Simulation summary

RhIrAl2 in P4/mmm, on the lattice of RhCoAl2
functional: r²SCAN
mean distance to the closest neighbouring atom: 2.513 Å
Ir-site bond length averaged over the 8 nearest neighbours: 2.532 Å

AlGaO3 in R3c, #161, biaxially strained by +3.6% in the (0001) plane
functional: r²SCAN
lowest zone-center optical phonon frequency (negative if imaginary): 180.1 cm-1
average ε_∞: 3.660
isotropically averaged refractive index n(λ → ∞): 1.913
birefringence n_∥ − n_⊥ relative to the optic axis: -0.062

VIrS4 in P21/c, #14, pressurized to 5 GPa
functional: GGA-PBEsol
DOS within ~0.4 eV of E_F: 0.479 states/eV per atom
electron spin polarization in an energy window around E_F: 5.69 %
maximum atom-resolved spin moment: 1.333 μB

In4Te2SeS in P3m1, #156
functional: vdW-DF-C09
formation enthalpy: -0.40 eV per atom

Sn3SiO8 in P3m1
functional: GGA-PBE
remark: doubtful
hole effective mass m_h* harmonically averaged over directions: 3.095 m_0

Li2MnCoP2 in P-4m2, #115, biaxially strained by -0.5% in the (001) plane
functional: GGA-PBE
mean atomic volume: 13.4 Å3/atom

NbZr2TiSi8 in Amm2, #38
functional: GGA-PBEsol
DOS within ~0.4 eV of E_F: 0.371 states/eV per atom

Mg2ZnCl6 in C2/m, #12, same cell size and shape as Mg2CdCl6
functional: PBE+D3(BJ)
lowest zone-center optical phonon frequency (negative if imaginary): 71.84 cm-1
average ε_∞: 3.008
isotropically averaged refractive index n(λ → ∞): 1.734

InGaAl2O6 in R3, #146, pressurized to 7.5 GPa
functional: rSCAN
remark: doubtful
hole effective mass m_h* harmonically averaged over directions: 1.821 m_0

Ba4Zn2AsPBi2 in Cm, #8, (001)-plane biaxial strain: +3%, cell clamped out of plane
functional: GGA-PBE
hole effective mass m_h* harmonically averaged over directions: 0.208 m_0
strain energy per atom: 11.01 meV/atom
direction-averaged in-plane stress σ_ip (positive for tension): 1.825 GPa

LaScO3 in P3m1, #156
functional: GGA-PBE
calculated minimum direct energy gap: 3.648 eV
expt.: LaScO3 (Pnma): band gap = 6.0 eV (onset of optical conductivity)

ScInN2 in P4/mmm, #123, +1.2% [110] uniaxial strain
functional: LDA
remark: without LO-TO splitting
top zone-centre optical mode: 530 cm-1